DFT results

MgGa2GeO6 in R3, (11-20) surface, against: GaAs by HSE06, with the vacuum from r²SCAN+rVV10 -> ionisation energy by HSE06 9.14 eV, electron affinity by HSE06 4.25 eV
HfO(TeO3) in P2_1/c, monoclinic, (1 0 0) surface by HSE06, with the vacuum from r²SCAN+rVV10 -> ionisation energy by HSE06 6.36 eV, electron affinity by HSE06 1.44 eV
Li2PdCl6 in C2/m, monoclinic, (0 0 1) surface by HSE06, with the vacuum from r²SCAN+rVV10 -> ionisation energy by HSE06 8.76 eV, electron affinity by HSE06 at the most stable face 6.04 eV
KHg2(SO3)Cl3 in Cmc2_1, orthorhombic, (1 0 0) surface by HSE06, with the vacuum from r²SCAN+rVV10 -> ionisation energy by HSE06 7.63 eV, electron affinity by HSE06 at the most stable face 3.57 eV
vacancy-ordered double perovskite Cs2PdBr6 in Fm-3m, (111) surface, against: TiO2 by HSE06, with the vacuum from r²SCAN+rVV10 -> ionisation energy by HSE06 6.75 eV, electron affinity by HSE06 5.27 eV
TlGaF6 in R-3, (01-12) surface by HSE06, with the vacuum from r²SCAN+rVV10 -> ionisation energy by HSE06 12.06 eV, electron affinity by HSE06 7.31 eV
gallium phosphide, (1 1 0) surface by HSE06, with the vacuum from r²SCAN+rVV10 -> ionisation energy by HSE06 5.74 eV, electron affinity by HSE06 3.49 eV; vs measured: ionisation energy = 5.95 eV ((110) face), electron affinity = 3.45 eV (single crystal, (110) face, cleaved surface, approximate preliminary value, photoemission)
CrUO5(SeO4) in P-1, triclinic, (1 1 0) surface by HSE06, with the vacuum from r²SCAN+rVV10 -> ionisation energy by HSE06 9.60 eV, electron affinity by HSE06 at the most stable face 6.02 eV
tetragonal phosphorus pentachloride, (1 0 0) surface by HSE06, with the vacuum from r²SCAN+rVV10 -> ionisation energy by HSE06 7.37 eV, electron affinity by HSE06 at the most stable face 4.05 eV